[LDA] Pt2GeSi (P21/m), [010], [001] shear strain component = +1.12%: density of states within about 0.2 eV of the Fermi level = 0.266 states/eV per atom
[PBE] W2MoTaN4 (P3m1), uniaxial [1-100] strain of -1.2%: density of states within about 0.2 eV of the Fermi level = 0.317 states/eV per atom, energy relative to the unstrained cell = 2.404 meV/atom, uniaxial stress, positive in tension = -6.508 GPa
[PET-MAD-S 1.6+D3(BJ) (machine-learned potential)] cubic BaZrO3 (Pm-3m): lowest optical phonon at the zone centre (negative if imaginary) = 110.4 cm⁻¹
[SevenNet-l3i5 (machine-learned potential)] Cs2SiSe3 (C2/m), [001], [010] shear strain component = +5.4%: energy relative to the unstrained cell = 0.390 meV/atom, shear stress = 0.057 GPa
[PBE+U] MgCrFeO4 (C2/c): largest spin moment on one atom = 4.300 μB
[MACE-MPA-0 (machine-learned potential)] HfZrS3O (Immm), ordering with Imm2 symmetry, 57% of pairs unlike: volume = 20.3 Å³ per atom
[PBE] ZrO2 (P42/nmc), +0.8% uniaxial strain along [100]: computed band gap = 4.02 eV; vs experiment: unstrained ZrO2 (tetragonal, P42/nmc): band gap = 5.8 eV
[PET-MAD-S 1.6 (machine-learned potential)] AgAu2 (Cmcm), -0.5% equibiaxial strain in (001): volume = 17.6 Å³ per atom
[PBEsol] BaGdSi4 (Immm), +1% biaxial strain in the (010) plane: longest distance from Gd to its first shell of neighbours = 3.128 Å, strain normal to the (010) plane = -0.770 %
[PBE] CuZnO2 (R3m): density of states within about 0.4 eV of the Fermi level = 0.662 states/eV per atom, energy relative to the P-4m2 order = -17.35 meV/atom
[r²SCAN] TiSiC2 (P3m1), P3m1 order with 38% unlike pairs: computed band gap = 0.79 eV
[SevenNet-l3i5 (machine-learned potential)] ScNbSiGe (Pmc21): bulk modulus = 144 GPa
[MACE-MPA-0 (machine-learned potential)] Li6S2HI (C2), -3% equibiaxial strain in (001): volume = 17.8 Å³ per atom
[PBE] Zr3Ti4N7 (R3m), uniaxial [0001] strain of +1.5%: density of states within about 0.4 eV of the Fermi level = 0.400 states/eV per atom, energy relative to the unstrained cell = 2.582 meV/atom, uniaxial stress, positive in tension = 5.159 GPa
[PBE] alpha-MnSO4, uniaxial [010] strain of +1.6%: largest spin moment on one atom = 4.546 μB, energy relative to the unstrained cell = 0.583 meV/atom, uniaxial stress, positive in tension = 1.242 GPa; vs experiment: MnSO4 (Cmcm): ordered moment = 4.8 μB (for Mn, at 4.2 K, by neutron diffraction, on a polycrystal)
[r²SCAN] SnSb2Te4, freestanding sheet: ionization energy = 5.03 eV